DFT results

Cd2SeTe in Pmn21
functional: GGA-PBEsol
E_f: -0.45 eV per atom

Ge2Si in Imma, (100) surface, 5.9 Å film, hydrogen-capped
functional: HSE06@PBE
computed direct gap E_g,dir: 2.182 eV

matlockite (PbFCl) in P4/nmm
functional: GGA-PBE
lattice constant a: 4.143 angstrom
cell length c: 7.369 angstrom
measured: a = 4.106, c = 7.23 Å (matlockite, 299 K, X-ray diffraction)

EuGe2-type CaSi2 in P-3m1, (11-20) surface, 3.9 Å film
functional: PBE+D4
remark: doubtful: it includes the strain energy of another functional's geometry
surface energy γ: 0.98 J m-2

Sr-122 (SrFe2As2) in I4/mmm, (100) surface, thickness t = 6.0 Å
functional: r²SCAN
remark: doubtful: it includes the strain energy of another functional's geometry
surface energy γ: 0.69 J m-2

GeSiO4 in P21
functional: SevenNet-0 (machine-learned potential)
polycrystalline shear modulus in the Voigt-Reuss-Hill approximation: 28.55 GPa
VRH Young's modulus: 51.50 GPa
Voigt-Reuss-Hill Poisson ratio ν_VRH: -0.098
isotropic aggregate V_P: 4.221 km/s
polycrystalline shear wave velocity: 3.115 km/s
Debye characteristic temperature from elastic data: 400.6 K

BiSrBaCl(110) surface in P4/mmm, thickness t = 13.2 Å
functional: GGA-PBEsol
average nearest-neighbor distance: 3.219 angstrom
distance between the top and bottom atomic planes of the slab: 10.40 angstrom
minimum nearest-neighbour distance: 3.092 angstrom

zinc blende SnGe(110) surface, 4.3 Å film with H-terminated surfaces
functional: GGA-PBEsol
electron affinity: 3.38 eV

In6S7 in P21/m
functional: PET-OMat-S (machine-learned potential)
E_f: -0.53 eV per atom

tetragonal silver gallium sulfide
functional: MACE-MPA-0 (machine-learned potential)
atomic volume: 22.2 Å³ per atom
measured: volume 21.30 Å³/atom (diffraction)

ZnCdSSe in R3m, neutral missing S atom, relative to the pure elements, supercell of 28 atoms
functional: AM05
remark: doubtful: it includes the strain energy of another functional's geometry
formation enthalpy: 2.28 eV

rock salt aluminum arsenide(001) surface in Fm-3m, thickness t = 10.6 Å
functional: PBE+D3(BJ)
electronic DOS in a window of about ±0.2 eV centered on the Fermi energy: 0.371 states/eV per atom

zinc blende cadmium selenide in F-43m, neutral Cd antisite on the Se site, supercell of 32 atoms, under cadmium-rich conditions
functional: PET-OMat-S (machine-learned potential)
formation enthalpy: 1.90 eV

Zn3CdO4 in P-43m
functional: GGA-PBE
remark: doubtful: the gap is so narrow that the bands may be inverted
average electron effective mass: 0.06 mₑ

β-silicon carbide(110) surface, 9.2 Å film with H-terminated surfaces
functional: PBEsol+D3
electron affinity: 3.04 eV

In4GaAlP6 in Pm, As substituting for P (next to 2 Ga and 2 In), 1 in 12
functional: HSE06@PBE
computed widest band gap in the vicinity of the Fermi level: 1.454 eV
computed HOMO-LUMO gap: 1.454 eV

tetragonal zirconia
functional: revPBE
computed widest band gap in the vicinity of the Fermi level: 4.062 eV
computed HOMO-LUMO gap: 4.062 eV
measured: band gap 5.8 eV (tetragonal)

WMoSi4 in C2/m, (110) surface, 8.9 Å film
functional: GGA-PBE
surface energy γ: 2.16 J m-2

Ge2Y2Te5 in P-3m1
functional: r2SCAN+rVV10
computed widest band gap in the vicinity of the Fermi level: 0.999 eV
computed HOMO-LUMO gap: 0.999 eV

Zr3Si(100) surface in P42/n, thickness t = 10.9 Å
functional: r2SCAN+D3(BJ)
electron work function: 3.48 eV

Mg3CdO4 in P-4m2, Cu substituting for Mg (site 2 of 2), 1 out of 12
functional: r²SCAN
energy of substitution: 4.90 eV

Si5Ge3 in P-43m
functional: GGA-PBEsol
mixing energy relative to Si and Ge in the Fd-3m structure: 19.78 meV atom⁻¹

magnesium metagermanate (MgGeO3) in C2/m, (100) surface, thickness t = 16.0 Å
functional: DFT-LDA
computed direct gap E_g,dir: 1.839 eV
measured: bulk MgGeO3 (Pbca): optical gap 5.68 eV (polycrystal, 295 K, diffuse reflectance)

MoW4N5 in Amm2, S substituting for N (site 3 of 5), doped with 20% sulfur
functional: GGA-PBEsol
electronic DOS in a window of about ±0.4 eV centered on the Fermi energy: 0.509 states/eV per atom